First-principles data

crystal & space group & case & theory & result & experiment \\
\hline
AgCaTeI & R$\bar{3}$m & - & HSE06+D3 & theoretical minimum direct energy gap 2.797 eV & - \\
TaBa$_{2}$CsO$_{5}$ & Immm & with the lattice vectors of RbBa$_{2}$TaO$_{5}$ & HLE16 & theoretical minimum direct energy gap 3.473 eV & - \\
ordered Ga$_{2}$Si$_{0.5}$Ge$_{1.5}$O$_{7}$ & R$\bar{3}$m & with the lattice vectors of In$_{4}$SiGe$_{3}$O$_{14}$ & DD-r2SCANH+SOC & theoretical minimum direct energy gap 2.537 eV & - \\
ordered In$_{0.8}$Ga$_{0.2}$P$_{0.8}$Sb$_{0.2}$ & Imm2 & 6 GPa & hybrid DFT (HSE06) & theoretical minimum direct energy gap 1.174 eV & - \\
CdHOBr & P6$_{3}$mc & (0001)-plane biaxial strain: +4.5% & DFT (r2SCAN) & theoretical minimum direct energy gap 2.257 eV & - \\
ordered RbLiSe$_{0.5}$Te$_{0.5}$ & P4mm & - & hybrid DFT (HSE06) & theoretical minimum direct energy gap 3.109 eV & - \\
ordered In$_{0.5}$Al$_{0.5}$P$_{0.5}$As$_{0.5}$ & R3m & 2 GPa & TPSSh & theoretical minimum direct energy gap 2.125 eV & - \\
Cd$_{2}$YSbO$_{6}$ & R3 & [0001], [11$\bar{2}$0] shear strain component = +2.25% & ωB97X & theoretical minimum direct energy gap 8.465 eV & - \\
MgNaP & P4/nmm & - & M11-L & theoretical minimum direct energy gap 1.819 eV & - \\
tetradymite-type Bi$_{2}$Se$_{2}$Te & - & (0001)-plane biaxial strain: +0.75% & DFT (LDA) & theoretical minimum direct energy gap 0.389 eV & unstrained Bi2Se2Te (alloy, R-3m): band gap 0.25 eV (ARPES at 10-80 K) \\
SnThTl$_{2}$S$_{4}$ & P2/m & - & DSH & theoretical minimum direct energy gap 1.940 eV & - \\
Bi$_{2}$S$_{2}$Se & R$\bar{3}$m & uniaxially strained by -0.8% along [1$\bar{1}$00] & HSE06+D3(BJ) & theoretical minimum direct energy gap 1.204 eV; energy relative to the unstrained structure 0.375 meV/atom; σ$_{uniaxial}$ (tensile > 0) -0.582 GPa & - \\
Al$_{2}$InScO$_{6}$ & P$\bar{3}$m1 & 4 GPa & hybrid DFT (HSE06) & theoretical minimum direct energy gap 5.034 eV & - \\
CuSc$_{3}$O$_{6}$ & P$\bar{1}$ & (010)-plane biaxial strain: +1.5% & DD-r2SCANH & theoretical minimum direct energy gap 2.492 eV & - \\
Te & P3121 & +1% uniaxial strain along [0001], other dimensions held & hybrid DFT (HSE06) & theoretical minimum direct energy gap 0.999 eV & unstrained Te (hexagonal, P3121): band gap 0.34 eV \\
rock-salt quicklime & - & (110)-plane biaxial strain: -2% & hybrid DFT (HSE06) & theoretical minimum direct energy gap 5.571 eV & unstrained CaO (NaCl type, Fm-3m): smallest direct gap 6.88 eV (single crystal, 2 K, direct gap at X point) \\